Q: What does AM05 give for zirconium(IV) carbide (ZrC) in P6$_3$mc?
A: The volume is 16.0 Å³ per atom.
Experimentally, ZrC (Fm-3m) has a volume of 12.98 Å³/atom (298 K, diffraction).

Task: estimate the PBE+D3(BJ) result for In6SbAs2P3 in P31m (+2% biaxial strain in the (0001) plane).
Answer: volume 28.6 Å³ per atom